Simulation summary

compound  space group  system  theory  result  observed
ilmenite magnesium metatitanate  -  at a pressure of 10 GPa  PBE+D2  theoretical VBM–CBM gap 3.7 eV  MgTiO3 (geikielite, R-3) at ambient pressure: band gap 3.7 eV
InAl2Sb3  P3m1  -  DFT-PBEsol  a-axis lattice constant 4.446 angstrom; c-axis length 10.87 angstrom; crystal density 4.766 g/cm3; average nearest-neighbor distance ⟨d_NN⟩ 2.690 angstrom; smallest first-neighbour distance of antimony 2.658 angstrom; longest center-to-vertex distance in the Sb coordination polyhedron 2.814 angstrom  -
W2RuFe3  Ama2  +1% biaxial strain in the (010) plane  MACE-MPA-0 (machine-learned potential)  strain energy per atom 3.101 meV atom⁻¹; mean biaxial stress (tension positive) 3.763 GPa  -
vacancy-ordered double perovskite cesium tin(IV) chloride  Fm-3m  -  r2SCAN0  theoretical VBM–CBM gap 5.1 eV  optical gap 4.89 eV (powder, diffuse reflectance)